ordered Zn0.5Cd0.5Te (P-4m2) (superlattice period 4 + 4) was studied in GGA-PBEsol, where its lattice thermal conductivity (κ_xx + κ_yy + κ_zz)/3 at 300 K equals 4.206 W m-1 K-1, its basal-plane (⊥ c) lattice thermal conductivity at T = 300 K equals 4.662 W m-1 K-1, its lattice thermal conductivity κ_L along c at 300 K equals 3.294 W m-1 K-1 and its Tr(κ_L)/3 at 300 K with zero isotopic mass variance equals 4.285 W m-1 K-1. Measurements on Zn0.5Cd0.5Te (alloy, F-43m) find a thermal conductivity of 2.473 W/(m K) (295 K, photopyroelectric diffusivity and effusivity).

ordered Sc0.5Al0.5N (P3m1) was studied in PET-OMat-S (machine-learned potential), where its lattice thermal conductivity (κ_xx + κ_yy + κ_zz)/3 at 300 K equals 59.85 W m-1 K-1, its basal-plane (⊥ c) lattice thermal conductivity at T = 300 K equals 62.78 W m-1 K-1, its lattice thermal conductivity κ_L along c at 300 K equals 54.01 W m-1 K-1 and its Tr(κ_L)/3 at 300 K with zero isotopic mass variance equals 59.89 W m-1 K-1.

chalcopyrite ZnSnP2 was studied in PET-OMat-S (machine-learned potential), where its lattice thermal conductivity (κ_xx + κ_yy + κ_zz)/3 at 300 K equals 33.04 W m-1 K-1, its basal-plane (⊥ c) lattice thermal conductivity at T = 300 K equals 32.52 W m-1 K-1, its lattice thermal conductivity κ_L along c at 300 K equals 34.07 W m-1 K-1 and its Tr(κ_L)/3 at 300 K with zero isotopic mass variance equals 37.59 W m-1 K-1. Measurements on it find a thermal conductivity of 4.2 W/(m K) (polycrystal, 300 K, flash thermal diffusivity).

Within PET-OMat-S (machine-learned potential), YSc3O6 (R-3) is found to have a lattice thermal conductivity (κ_xx + κ_yy + κ_zz)/3 at 300 K of 7.164 W m-1 K-1, a basal-plane (⊥ c) lattice thermal conductivity at T = 300 K of 8.204 W m-1 K-1, a lattice thermal conductivity κ_L along c at 300 K of 5.083 W m-1 K-1 and a Tr(κ_L)/3 at 300 K with zero isotopic mass variance of 7.165 W m-1 K-1.

Within PET-OMat-S (machine-learned potential), ordered Ga0.25Al0.75N (P-4m2) ((100)-plane biaxial strain: -1%) is found to have a lattice thermal conductivity (κ_xx + κ_yy + κ_zz)/3 at 300 K of 116.4 W m-1 K-1, a basal-plane (⊥ c) lattice thermal conductivity at T = 300 K of 141.7 W m-1 K-1, a lattice thermal conductivity κ_L along c at 300 K of 65.74 W m-1 K-1 and a Tr(κ_L)/3 at 300 K with zero isotopic mass variance of 120.9 W m-1 K-1.

Within GGA-PBEsol, B1 MgO is found to have a lattice thermal conductivity (κ_xx + κ_yy + κ_zz)/3 at 300 K of 56.26 W m-1 K-1 and a Tr(κ_L)/3 at 300 K with zero isotopic mass variance of 64.31 W m-1 K-1. When it is measured, the thermal conductivity is 37.7 W/(m K) (cubic, 311 K).

Within PET-OMat-S (machine-learned potential), moissanite-6H (SiC) (5 GPa) is found to have a lattice thermal conductivity (κ_xx + κ_yy + κ_zz)/3 at 300 K of 374.9 W m-1 K-1, a basal-plane (⊥ c) lattice thermal conductivity at T = 300 K of 416.1 W m-1 K-1, a lattice thermal conductivity κ_L along c at 300 K of 292.3 W m-1 K-1 and a Tr(κ_L)/3 at 300 K with zero isotopic mass variance of 423.8 W m-1 K-1. In the lab, SiC (6H, P63mc) at ambient pressure shows a thermal conductivity of 4.9 W/(cm K) (300 K), a thermal conductivity of 490 W/(m K) (single crystal, in the basal plane, 300 K, high purity) and a thermal conductivity of 273 W/(m K) (single crystal, along c, 300 K, semi-insulating).

T2-MgAl2C2 (P-3m1) was studied in PET-MAD-S 1.6 (machine-learned potential), where its lattice thermal conductivity (κ_xx + κ_yy + κ_zz)/3 at 300 K equals 20.91 W m-1 K-1, its basal-plane (⊥ c) lattice thermal conductivity at T = 300 K equals 23.08 W m-1 K-1, its lattice thermal conductivity κ_L along c at 300 K equals 16.58 W m-1 K-1 and its Tr(κ_L)/3 at 300 K with zero isotopic mass variance equals 21.61 W m-1 K-1.